Calculated properties

Experiment gives YOCl (P4/nmm) a volume of 16.75 Å³/atom (diffraction). With PBE, we obtain for tetragonal YOCl a volume of 17.2 Å³ per atom.
Calculations on RbCuCl3 (C2/c) with r2SCAN yield a largest atomic moment of 0.58 μB, a magnetisation of 0.00 T and a lead of parallel spins over the best other order of -6 meV per magnetic atom.
Experimentally, Fe2O3 (γ) has a saturation moment per atom of 0.46 μB (0 K). Calculations on Fe2O3 (C2/c) with r2SCAN+U yield a magnetic moment of 0.50 μB per atom.
Calculations on UPdBi (P6_3mc) with r2SCAN yield a density of 12.29 g/cm³, an energy above competing phases of -18 meV/atom, a cohesive energy of 4.50 eV/atom and a states at Fermi level of 0.17 per eV per atom.